crystal; symmetry; case; theory; volume [Å³/atom]; expt.
Ag₃Cu₃Sn₂; Pm; -; PBEsol; 16.1; -
NbMo₃S₇Se; P3m1; +1% (0001) biaxial strain; PBE+D3(BJ); 18.2; -
CdMgS2; P3m1; -; PBE; 24.6; -
Cu₄ClI₃; Cm; external pressure of 0.5 GPa; CHGNet 0.3.0 (machine-learned potential); 25.4; -
ScAlO₃; Cm; -1.6% strain applied along the [100] axis; PBEsol; 10.6; unstrained ScAlO3 (Pnma): volume 9.30 Å³/atom (diffraction)
CaIn₂; P6₃/mmc; +1.5% (10-10) biaxial strain; PBEsol; 26.7; -
Sc₄InN₅; R-3m; -0.8% (0001) biaxial strain; PBE; 11.7; -
MnNiZn2Te4; Pmm2; +2% biaxial strain in the (001) plane; PET-OMat-S (machine-learned potential); 28.5; -
Ti3Mo3C4Si2; P3m1; +1.6% biaxial strain in the (0001) plane; PBEsol; 11.9; -
In₃Ga₂AlN₆; Cm; -1% strain applied along the [001] axis; GFN1-xTB (tight binding); 14.8; -
SiGe; P6₃/mmc; -; PBE; 18.5; -
InGa₂AlP₄; Pm; -1% strain applied along the [001] axis; PBE; 22.0; -